Simulation summary

compound	symmetry	lab value	theory	calculated smallest direct gap [eV]
zinc-blende BP	F-43m, No. 216	BP (F-43m): smallest direct gap 4.25 eV (film, photo- and electroreflectance)	SCAN0	5.287